First-principles data

Compound  Space group  Method  Volume [Å³/atom]  experimental value
monoclinic RbNaPaS3  P21/m  r²SCAN+rVV10  27  -
PrMgRh  Pnma  r2SCAN meta-GGA  22  volume = 21.75 Å³/atom (diffraction)